Crystal	Symmetry	Case	lab value	Theory	Cell volume per atom [A^3/atom]
Hf2WCo3AlGe2	Pm	-	-	PET-OMat-S (machine-learned potential)	14.7
ordered Cs0.75Rb0.25SnBi	Cm	under uniaxial strain of -3% in the [001] direction	-	PET-OMat-S (machine-learned potential)	44.3
LiTaRuSi	F-43m	-	-	HSE06	13.4
AlRuO3	Pm-3m	-	-	r²SCAN	11.5
C14H12Cl6Si2	P-1	(001) plane strained biaxially by +0.5%	unstrained C14H12Cl6Si2 (P-1): volume = 13.78 Å³/atom (293 K, diffraction)	r²SCAN+D3(BJ)	13.2
MnBiAsO5	P-1	-	-	PBEsol	13.7
TiMoSi6C8	R3m	15 GPa	-	PET-OMat-S (machine-learned potential)	10.4
Zr2TiV6Mn3	Immm	-	-	HSE06	14.0
Ca3Ag3As2Sb	P-62m	-	-	MS1	22.4
ordered AuIn0.5Ga0.5SeTe	C2	-	-	SevenNet-l3i5 (machine-learned potential)	30.3
MnGeSe4	C2/m	ferromagnetic	-	rVV10	22.0
Sc5GaTe4	I4/m	2 GPa	-	PET-OMat-S (machine-learned potential)	24.2
Pb4CdTe5	I4/mmm	-	-	r²SCAN	33.6
B3P2As	Pmm2	8 GPa	-	PBEsol	11.7
ZnB2SiO6	R-3	-	-	CHGNet 0.3.0 (machine-learned potential)	8.5
CaMoN2	Pmmn	-	-	PET-OMat-S (machine-learned potential)	12.8
AsGaO2S	P4mm	-	-	MS1	14.4
HfZr3NbN5	Imm2	-	-	PBEsol	11.4
Bi2Ge2O7	Fd-3m	-	-	PET-OMAD-S+D3(BJ) (machine-learned potential)	11.8
C6H3Cl3	C2/c	(001) plane strained biaxially by -0.8%	-	r²SCAN+D3(BJ)	14.3
TaAg3	Pm-3m	-	-	PBEsol	17.1
TaNi5	P4/mmm	-	-	SevenNet-l3i5 (machine-learned potential)	12.3
Co3Al2Si	P-3m1	-	-	PET-OMat-S (machine-learned potential)	11.2
ordered In0.5Ga0.5S0.5Se0.5	P3m1	-	-	rev-vdW-DF2	25.6
Ca2AgPd3Al4	P-4m2	-	-	r²SCAN	19.3
ordered Hf0.5Zr0.5NbGa	I4mm	-	-	PBEsol	18.2
C4H12CuN2O4	P21/c	2 GPa	C4H12CuN2O4 (P21/c) at ambient pressure: volume = 8.71 Å³/atom (295 K, diffraction)	HSE06+D3	7.7
Ti2CuAl2	R3m	under uniaxial strain of -1% in the [0001] direction	-	PET-OMAD-S (machine-learned potential)	15.3
Pt5Au	P4/mmm	-	-	MS0	15.0
CaAgCl4	I4/mcm	-	-	r²SCAN	24.3
ordered Rb1.5K0.5ZnPb	Pm	(001) plane strained biaxially by -0.75%	-	PET-OMAD-S (machine-learned potential)	38.6
Mo2Nb2CN	P3m1	-	-	r²SCAN	13.2